crystal & space group & system & functional & remark & result & measured \\
\hline
rubidium monouranate & No. 139 & (100) face, 4.3 Å thick film & r2SCAN & - & ionization potential 4.0 eV & - \\
IrTaCa & No. 129 & (100) face, 4.5 Å thick film & PBEsol & - & specific surface energy 1.5 J/m² & - \\
HgCdS$_2$ & No. 33 & (100) face, 10.8 Å thick film & PBEsol & - & specific surface energy 0.3 J/m² & - \\
calcium disilicide & No. 141 & point defect Sr$_{Ca}$, substitution level 1/18 & MS-PBEl & doubtful: it includes the strain energy of another functional's geometry & substitutional energy 0.0 eV & - \\
SnGaMn & No. 139 & (001) face, 6.1 Å thick film & PBEsol+SOC & - & WF 4.7 eV & - \\
PdMg$_2$Sr & No. 63 & - & BEEF-vdW & - & average DOS within approximately ±0.4 eV of the Fermi level 0.551 states/eV per atom & - \\
monoclinic yttrium(III) oxide & No. 12 & point defect Au$_{Y}$ (site 1 of 3), 8.33% Au doping & HSE06 & doubtful: the cells may differ in a second way, such as a distortion that only some of them made, so their differences needn't come from the stated change & calculated width of the largest electronic gap close to E$_F$ 3.293 eV; calculated E$_{LUMO}$ − E$_{HOMO}$ 3.293 eV & undoped Y2O3 (bixbyite, Ia-3): band gap = 5.5 eV \\
K2HfTaO6 & Fm-3m & neutral K vacancy, 40-atom cell, from the pure elements & rev-vdW-DF2 & doubtful: it includes the strain energy of another functional's geometry & formation energy 5.0 eV & - \\
FeFr$_3$F$_6$ & No. 225 & - & HSE06 & - & calculated width of the largest electronic gap close to E$_F$ 5.109 eV; calculated E$_{LUMO}$ − E$_{HOMO}$ 5.109 eV; largest on-site spin moment 4.271 μB & - \\
VSr$_3$Si$_2$O$_8$ & No. 164 & neutral point defect Va$_{Sr}$ (6-fold site), 42-atom cell, μ$_i$ = μ$_i$(pure element) & PBEsol & - & formation energy 3.2 eV & - \\
orthorhombic lanthanum gallium oxide & No. 62 & point defect In$_{Ga}$, substitution level 1/8 & PBEsol & - & substitutional energy 1.4 eV & - \\
Mo$_4$As$_3$P & No. 6 & point defect Sb$_{As}$ (site 1 of 3), substitution level 1/12 & r2SCAN & - & average DOS within approximately ±0.4 eV of the Fermi level 0.601 states/eV per atom & - \\
ZnRh & - & (110)-oriented film, approx. thickness 10 Å, Au instead of the outermost Rh & r2SCAN & doubtful & average DOS within approximately ±0.2 eV of the Fermi level 0.396 states/eV per atom & - \\
WTi$_5$Ge$_2$Si$_2$ & No. 65 & (010) face, 4.4 Å thick film & HISS & doubtful: it includes the strain energy of another functional's geometry & specific surface energy 1.4 J/m² & - \\
Fe$_{11}$Si & No. 65 & - & rMS-RPBEl & - & total magnetic moment per atom 2.0 μ_B/atom & - \\
MgCu2SiS4 & Pmn21 & Mo substituting for Mg, 1 in 4 & LDA+U & - & net spin magnetization integrated over the cell 2.002 μB; largest on-site spin moment 1.336 μB & - \\
Ga$_2$SiTe & No. 122 & - & LDA & - & electron effective mass m* 0.15 m_e & - \\
V$_3$Si$_5$Ge & No. 5 & - & RPA@r2SCAN & - & ΔE$_f$ -0.3 eV per atom & - \\
Pt$_6$Cr$_2$B & No. 225 & (111) face, 13.8 Å thick film & PBEsol & - & WF 5.5 eV & - \\
Hf5Ta2C7 & C2/m & - & PBEsol & - & average DOS within approximately ±0.4 eV of the Fermi level 0.228 states/eV per atom & - \\
Rb$_{3}$MoSe$_{4}$ & #217 & - & HSEsol & doubtful: the k-mesh, or the interpolation on it, may be too coarse & calculated energy gap 0.9 eV & - \\
Sn$_2$Ca$_3$SrO$_8$ & No. 38 & - & r2SCAN & doubtful & direction-averaged hole mass m$_h$ (harmonic mean) 1.326 m_e & - \\
Ti2IrRhCo2Al2 & P-4m2 & neutral Al-on-Co antisite (site 1 of 2), 32-atom cell & PBEsol+DMFT & - & maximum long-time d-shell magnetic moment in the paramagnetic phase 0.758 μB; largest instantaneous d-shell magnetic moment 1.562 μB & - \\
In$_4$CuPd$_5$ & No. 123 & - & HSE06 & - & calculated energy gap 0.0 eV & - \\
Pd$_7$YSi$_2$ & No. 139 & - & PBEsol & - & bulk elastic modulus 167 GPa & - \\
HgAg$_2$GeSSe$_3$ & No. 8 & - & HSE06 & - & calculated width of the largest electronic gap close to E$_F$ 0.754 eV; calculated E$_{LUMO}$ − E$_{HOMO}$ 0.754 eV & - \\
Sc4O & C2/c & Lu substituting for Sc (14-fold site), 1 in 24 & optB88-vdW & - & average DOS within approximately ±0.4 eV of the Fermi level 1.406 states/eV per atom & - \\
SnSrS$_2$ & No. 31 & (100) face, 4.1 Å thick film & HISS & doubtful: it includes the strain energy of another functional's geometry & specific surface energy 0.4 J/m² & - \\
coesite (silicon dioxide) & - & point defect Ir$_{Si}$ (site 2 of 2), substitution level 1/8 & r2SCAN & - & substitutional energy 10.2 eV & - \\
V$_2$W$_2$S$_7$Se & No. 156 & neutral vanadium on the W site (site 2 of 2), cell size N$_{atoms}$ = 36 & rVV10 & - & average DOS within approximately ±0.4 eV of the Fermi level 0.336 states/eV per atom; spin polarization ratio near the Fermi energy -17.56 %; net spin magnetization integrated over the cell 5.157 μB; largest on-site spin moment 0.796 μB & - \\
AuBa$_2$S$_2$Br & No. 166 & - & MACE-MPA-0 (machine-learned potential) & - & volume per atom 38 Å^3/atom & - \\
MoIr5 & C2/m & (110) surface, 10.4 Å film & r2SCAN & - & mean nearest-neighbor separation 2.632 Å; film thickness t from the outermost nuclear positions 9.075 Å; closest atom–atom distance 2.587 Å & - \\